[DFT-PBEsol] rock-salt BiLa, on the lattice of LaSb: bulk modulus B = 64 GPa [observed: BiLa (rock salt (B1), Fm-3m): bulk modulus 52 GPa (powder, high-pressure synchrotron XRD)]
[DFT-r2SCAN] Be3Ga (P-6m2) (remark: doubtful): ⟨v_F⟩ = 12.59 10⁵ m/s
[PET-OMAD-S+D3(BJ) (machine-learned potential)] ordered W0.5Mo0.5S2 (P-6m2, no. 187), +2% uniaxial strain along [11-20], other dimensions held: wavenumber of the lowest-lying optical phonon at the Brillouin zone centre (negative if imaginary) = 34.43 cm^-1
[DFT-PBE] AlCo2Si2 (P-3m1, no. 164): N(E) within ~0.2 eV of E_F = 0.304 states/eV per atom
[DFT-PBE] AlIn3O6 (R3), -0.8% biaxial strain in the (11-20) plane: cell volume per atom = 11.9 Å^3/atom
[DFT-PBE] SrC2-II: hole effective mass (harmonic mean over directions) = 2.851 m_0
[HSE06@PBE] h-BN (P6_3/mmc, no. 194), at 4.5 GPa: calculated minimum direct energy gap = 4.457 eV [observed: BN (hexagonal (layered), P63/mmc): smallest direct gap 6.42 eV (film, 300 K, photocurrent excitation spectroscopy)]
[DFT (LDA)] Pt3Se4S2, atomically thin sheet: calculated minimum direct energy gap = 1.568 eV
[DFT-r2SCAN] Co2SiGe (P4/mmm), +2% uniaxial strain along [110], other dimensions held: magnetization M = 0.46 Bohr magnetons per atom
[DFT-PBE] W2InCuO8 (P2, no. 3), +1% uniaxial strain along [001]: energy difference ΔE with respect to the unstrained lattice = 0.618 meV atom⁻¹, uniaxial stress σ (positive in tension) = 1.629 GPa
[DFT-PBE] FeTiO3 (R3c, no. 161), -1% biaxial strain in the (0001) plane: cell volume per atom = 10.3 Å^3/atom [observed: unstrained FeTiO3 (R-3): volume 10.53 Å³/atom (diffraction)]
[PET-OMat-S+D3(BJ) (machine-learned potential)] Al2GaP3 (Cc, no. 9): energy relative to the ordered Imm2 structure = -0.021 meV atom⁻¹
[DFT-HSE06] CdCl2-type CoCl2 (R-3m, no. 166), -2.25% biaxial strain in the (0001) plane: magnetization M = 1.00 Bohr magnetons per atom
[PET-OMat-S (machine-learned potential)] Al7LaN8 (P4/mmm, no. 123): cell volume per atom = 10.2 Å^3/atom
[DFT-PBE] AgHgAsS3 (Cc), -1.6% biaxial strain in the (010) plane: energy difference ΔE with respect to the unstrained lattice = 2.146 meV atom⁻¹, average in-plane normal stress (+ tensile, − compressive) = -0.873 GPa
[PET-MAD-S 1.6+D3(BJ) (machine-learned potential)] Al5GaP6 (Pm, no. 6): E_f = -0.69 eV/atom
[DFT-HSE06] rutile FeF2, +1.12% shear strain between [110] and [001] (remark: doubtful: the step to a band edge, which was taken from another method's bands, may not hold here): calculated band-gap energy = 3.57 eV
[GW (G0W0 from PBE)] ordered MoSe1.5Te0.5 (P3m1, no. 156), +0.75% uniaxial strain along [0001]: calculated minimum direct energy gap = 1.461 eV [observed: MoSe1.5Te0.5 (alloy, P63/mmc): optical gap 1.42 eV (1 layer, photoluminescence peak)]
[DFT-PBEsol] TaNbMo2C2 (P3m1), P3m1 order with 30% unlike pairs: calculated band-gap energy = 0.00 eV
[DFT-PBE] GeSi2N4 (Pm, no. 6), +3% biaxial strain in the (001) plane (remark: doubtful): energy difference ΔE with respect to the unstrained lattice = 24.63 meV atom⁻¹
[PET-OMat-S (machine-learned potential)] Zn2AgMg (Fm-3m, no. 225): E_f = -0.07 eV/atom
[DFT-PBEsol] L12 NiFe3 (Pm-3m, no. 221): magnetization M = 1.50 Bohr magnetons per atom
[MACE-MPA-0 (machine-learned potential)] Al3NiPtRu (P4mm, no. 99): G_H = 76.40 GPa, polycrystalline Young's modulus (Hill) = 202.0 GPa, elastic modulus C11 = 260.5 GPa, elastic modulus C12 = 149.5 GPa, elastic modulus C13 = 154.3 GPa, elastic modulus C33 = 264.4 GPa
[DFT-HSE06] NbAlCr2Se6 (R3, no. 146), +0.75% biaxial strain in the (0001) plane: calculated band-gap energy = 0.00 eV